First-principles data

[optPBE-vdW] Ti2IrRh5 in I4/mmm: E_form = -0.65 eV/atom
[DFT (PBEsol)] TiNb7Al4C4 in P3m1, Ge substituting for C (site 2 of 4), 6.25% Ge: mean density of states in a window of roughly ±0.4 eV centred on E_F = 0.373 states/eV per atom
[OFR2] V5Mo4 in I4/mmm, neutral N in an interstitial position (N_i), 27-atom cell, Mo-rich growth conditions (remark: doubtful: it includes the strain energy of another functional's geometry): defect formation enthalpy ΔH_f = -2.51 eV
[r²SCAN+SOC] Ta3AlB8 in P6/mmm: mean density of states in a window of roughly ±0.4 eV centred on E_F = 0.239 states/eV per atom
[HISS] Co2NiRu5Ge2Si6 in P1 (remark: doubtful: it includes the strain energy of another functional's geometry): excess enthalpy over a mechanical mixture of R3 CoNi3GeSi3 and R3 CoRu3GeSi3 = 46.03 meV atom⁻¹
[HSE06 hybrid DFT] YZr2N3 in I4/mmm, (001) face, 7.0 Å thin film: calculated band gap = 0.00 eV
[r²SCAN+SOC] LaPtAs in I41md, (110) face, 8.9 Å thin film (remark: doubtful: it includes the strain energy of another functional's geometry): surface energy γ = 1.01 J/m^2
[HSE06 hybrid DFT] AgCu2GaS4 in I-42m, Cl substituting for S, 1 in 16: substitutional energy = -1.32 eV
[DFT (PBEsol)] Mg2LaPt in Cmcm, (010) face, 15.5 Å thin film: electron work function = 2.76 eV
[GAM] Y4PtAu3 in Pmm2, neutral Pt vacancy (VPt), 32-atom cell, chemical potentials of the pure elements (remark: doubtful: it includes the strain energy of another functional's geometry): defect formation enthalpy ΔH_f = 2.61 eV
[rVV10] YGaI4 in C2/m: G_VRH = 8.18 GPa, Young's modulus (Voigt–Reuss–Hill average) = 20.84 GPa, ν_H = 0.273
[v2-sregTM] CrTiZrN3 in I4mm, neutral Cr-on-Zr antisite (CrZr), simulation box of 30 atoms: mean density of states in a window of roughly ±0.4 eV centred on E_F = 0.385 states/eV per atom, electron spin polarization in an energy window around E_F = -11.72 %, total spin moment per cell = 13.09 μB, largest on-site spin moment = 2.497 μB
[MACE-MPA-0 (machine-learned potential)] TaPtGe in P21/m: atomic volume = 16.8 Å3/atom
[r2SCAN meta-GGA] cobalt monoboride in I41/amd, (110) face, 6.2 Å thin film: mean density of states in a window of roughly ±0.2 eV centred on E_F = 0.621 states/eV per atom
[HSE06+D3(BJ)] Bi2OS2 in P4/nmm: calculated widest DOS gap near the Fermi level E_F = 1.248 eV, calculated E_gap (HOMO-LUMO) = 1.248 eV [observed: band gap 0.99 eV (tetragonal layered, CeOBiS2 type, powder, diffuse reflectance)]
[DFT (PBEsol)] RuCo2Al, (110) slab, ~8 Å thick, outermost Al replaced by Pt: electron work function = 5.26 eV
[r2SCAN meta-GGA] La4SbAs2Te in P2/m, neutral Te vacancy (VTe), simulation box of 32 atoms: mean radial shift ⟨Δr⟩ of the defect's first neighbours (negative if inward) = -0.006 Å, max. displacement of host atoms = 0.048 Å
[DFT (PBEsol)] MgLaY in I4mm: bulk modulus K = 38 GPa
[vdW-DF-cx] TaWSi in Ima2, (010) surface, 12.0 Å film: electron work function = 3.68 eV
[r2SCAN meta-GGA] TlInSe in C2/m, (100) face, 10.8 Å thin film: E_vac − E_CBM = 3.32 eV
[PET-OMat-S (machine-learned potential)] ScGa2CrO6 in R3: atomic volume = 10.6 Å3/atom
[PET-OMat-S (machine-learned potential)] SrMg2Y in P4/mmm, neutral Y-on-Sr antisite (YSr), 32-atom cell, chemical potentials of the pure elements: defect formation enthalpy ΔH_f = 0.08 eV
[r²SCAN+SOC] Mg2La3Pt2AuIn in Amm2, neutral Mg-on-In antisite (MgIn), simulation box of 36 atoms: mean density of states in a window of roughly ±0.4 eV centred on E_F = 0.665 states/eV per atom
[DFT (PBEsol)] Tl2ZrSe3 in P21/m: bulk modulus K = 33 GPa